Benchmark for CsPrCdSe3 (Cmcm)

### Volume
| source | value | notes |
|---|---|---|
| measured | 32.43 Å³/atom | 153 K, diffraction |
| PET-OMat-S (machine-learned potential) | 34.91 Å³/atom | calculated |
| MACE-MPA-0 (machine-learned potential) | 34.57 Å³/atom | calculated |
| GGA-PBEsol | 31.94 Å³/atom | calculated |
| r2SCAN+rVV10 | 32.81 Å³/atom | calculated |

### Density
| source | value | notes |
|---|---|---|
| measured | 5.318 g/cm³ | orthorhombic, 153 K, calculated from X-ray cell |
| GGA-PBEsol | 5.4 g/cm³ | calculated |
| r2SCAN+rVV10 | 5.26 g/cm³ | calculated |